According to HSEsol, Li4AgI5 in R3m, no. 160 has a cell volume per atom of 32.3 Å³ per atom.
According to DFT (r2SCAN), monoclinic Y2O3 in C2/m has a cell volume per atom of 13.8 Å³ per atom. Measurements on Y2O3 (Ia-3) find a volume of 14.89 Å³/atom (diffraction).
According to r²SCAN+rVV10, LaPCl in P21/c has a cell volume per atom of 25.9 Å³ per atom.
At the r²SCAN+rVV10 level, Hf5Sn2Te2S10 in C2/m, no. 12 shows a cell volume per atom of 24.8 Å³ per atom.